First-principles data

compound	space group	system	functional	remark	total magnetic moment per atom [μ_B/atom]	expt.
Co3 Fe2 Ni3	P$\bar{4}$m2, No. 115	-	PW91	-	1.5	-
Ca3 Mn1 O4	C2/m, No. 12	biaxially strained by +0.5% in the (010) plane	DFT-PBEsol	-	0.6	-
CoF2	P42/mnm	+1.6% biaxial strain in the (001) plane, other dimensions held	HSE03	-	1.0	-
GeTi2VO8	Cmm2	-	DFT-PBE	-	0.1	-
Cr1 Li1 O4 Rh1	Imma, No. 74	-	PBE+U	-	0.3	-
La2 Mn1 O6 Ru1	Fm$\bar{3}$m, No. 225	-	DFT (LDA)	-	0.4	-
O3 V1 Y1	Imma, No. 74	uniaxial strain ∥ [010]: -2%	DFT-PBEsol	-	0.4	-
RbYCr2O6	P4/mmm	-3.6% uniaxial strain along [100]	RPBE	-	0.4	-
FeCo2Pd	P4/mmm	-	DFT-PBEsol	-	1.6	-
Co1 O2 Zn1	P3m1, No. 156	biaxially strained by +0.75% in the (0001) plane	LDA+U	not the ground state	0.8	-
Cu1 Mn1 Te2	P$\bar{3}$m1, No. 164	-	RPBE	-	1.0	-
H12 Mo1 Pb2 Pt1	C2/m, No. 12	-	DFT-PBE	-	0.1	-
Cu2CoSiS4	I-42m	+0.8% biaxial strain in the (001) plane	DFT-PBEsol	-	0.0	-
Cr2 O3 S3 Y2	P$\bar{4}$m2, No. 115	fixed Y$_2$Ti$_2$O$_3$S$_3$ cell	DFT-PBEsol	doubtful	0.6	-
BaLaNiO4	Cmcm	-	PBE+U	-	0.1	-
Ni2Cl3Br	C2/m	+1% biaxial strain in the (001) plane	DFT (LDA)	-	0.7	-
RhCo3	Pmm2	-	DFT-PBE	-	1.4	-
Bi1 Fe2 La1 O6	R32, No. 155	P = 5 GPa	DFT-PBEsol	-	0.6	-
LiMnO$_2$ (lithium manganese(III) oxide)	P2/c, No. 13	sheared by +3% between the [001] and [010] axes	DFT-PBE	-	0.0	-
Co3 Pd1	Pmmm, No. 47	-	DFT-PBEsol	-	1.4	-
Cu1 O4 Sn2 Zn1	P4/nmm, No. 129	fixed CdSn$_2$ZnO$_4$ cell	optB86b-vdW	doubtful	0.0	-
Hf1 O6 Pb2 Ru1	P4/mmm, No. 123	P = 5 GPa	LAK	-	0.2	-
Fe4 Gd1 Sc1	F$\bar{4}$3m, No. 216	P = 12 GPa	DFT-PBEsol	not the ground state	2.0	-
Co1 Cs2 F6 Li1	R$\bar{3}$m, No. 166	biaxially strained by -1% in the (0001) plane	DFT-PBEsol	-	0.4	-
Mn1 Ru3	Cmmm, No. 65	-	RPBE	-	1.0	-
Ni (nickel)	Fm$\bar{3}$m, No. 225	-	revPBE	-	0.7	saturation moment per atom = 0.605 μB (0 K, absolute saturation)
Co2 Li1 O8 P2	C2, No. 5	-	PBE+U	-	0.0	-
perovskite-type GdRh$_3$B	-	uniaxial [001] strain of -3.6%, laterally clamped	DFT-r2SCAN	-	1.3	unstrained GdRh3B (cubic perovskite, Pm-3m): saturation moment per atom = 1.384 μB (powder, in a saturating field, SQUID magnetometry)
Ba2MgIrO6	Fm-3m	on the lattice of Sr2MgIrO6	DFT-PBE	-	0.2	-
CdCuO2	R3m	-	WC	-	0.0	-
Hf2CoPt3Si4	P-4m2	+1.5% biaxial strain in the (001) plane	DFT-PBE	-	0.1	-
TmAg2In	Fm-3m	-	DFT-PBEsol	-	0.3	-